Sn5GeSi4 in Imm2, No. 44; GGA-PBE; volume 28.6 Å^3/atom
alpha-cristobalite SiO2 in P4_12_12, No. 92, +2.25% [110]/[001] shear strain; GGA-PBE; calculated minimum direct band gap 5.598 eV; vs lab value: unstrained SiO2 (P42/mnm): optical gap 8.75 eV (single crystal, 290 K, optical absorption threshold)
WMoS2Se2, 2D sheet, +0.75% equibiaxial in-plane strain; PET-OMat-S (machine-learned potential); energy relative to the unstrained structure 1.475 meV/atom; average in-plane stress (tensile positive) 1.020 N/m
GaAl6P7 in R3m, No. 160; GGA-PBE; crystal density 2.550 g/cm^3; mean nearest-neighbour distance 2.383 angstrom; unit cell dimension a 3.894 angstrom; c lattice constant 66.73 angstrom; P-site bond length averaged over the 4 nearest neighbours 2.384 angstrom